DFT results

Ba2TiNbO6 (space group P4/mmm); LDA; N(E) within ~0.2 eV of EF: 0.199 states/eV per atom
BaSrZr2O6 (space group No. 25); LAK (remark: doubtful); hole effective mass (harmonic mean over directions): 1.620 m0
CuCl2, two-dimensional structure, biaxially strained in plane by +1%; HSEsol; maximum site-projected spin moment: 0.603 μ_B
NiCu2AuSn2 (space group No. 107), with the lattice vectors of AgCu2AuSn2; PBE; N(E) within ~0.2 eV of EF: 0.514 states/eV per atom
NiV2 (space group No. 225); r2SCAN; N(E) within ~0.2 eV of EF: 1.776 states/eV per atom; mean Fermi velocity ⟨vF⟩: 2.501 10⁵ m/s
Ti3NbO8 (space group No. 10), (100) in-plane biaxial strain of -3%; rVV10; mean atomic volume: 10.8 Å3/atom
Ta4WTiC6 (space group No. 12), (100) in-plane biaxial strain of -1.2%; vdW-DF-cx; mean atomic volume: 10.6 Å3/atom
TiSi2O6 (space group No. 21), (001) in-plane biaxial strain of -2%; PBEsol; strain energy per atom: 3.991 meV per atom; average in-plane stress (tensile positive): -1.998 GPa
ZnSn3O4 (space group No. 107), ε_[001] = +1%, uniaxial; SevenNet-l3i5+D3(BJ) (machine-learned potential); strain energy per atom: 0.150 meV per atom; applied uniaxial stress (σ > 0 for tension): 0.275 GPa
β-CdH2O2; rev-vdW-DF2; mean atomic volume: 10.0 Å3/atom; vs experimental value: CdH2O2 (Cm): volume = 9.85 Å³/atom (diffraction)
LiAlS2 (space group R-3m); LDA; electron effective mass m*: 0.50 m0
Cu2ScAlO4 (space group C2/m), -1% uniaxial strain along [010]; r2SCAN; strain energy per atom: 0.870 meV per atom; applied uniaxial stress (σ > 0 for tension): -2.200 GPa
MnCd (space group No. 221); RPBE (remark: not the ground state); N(E) within ~0.2 eV of EF: 0.713 states/eV per atom; mean Fermi velocity ⟨vF⟩: 5.001 10⁵ m/s; near-EF spin polarization: -56.60 %; G_VRH: 23.94 GPa; E_VRH: 63.72 GPa; elastic stiffness coefficient c11: 70.07 GPa
Cd8S7Se (space group P3m1); SevenNet-l3i5 (machine-learned potential); mean atomic volume: 26.7 Å3/atom
CuNi4GaSe8 (space group No. 216), (110) in-plane biaxial strain of +0.75%; PBEsol (remark: doubtful); strain perpendicular to the (110) plane: -0.752 %
CsTaTe3 (space group No. 194); SevenNet-0 (machine-learned potential) (remark: without LO-TO splitting); ω_max(Γ): 114 cm⁻¹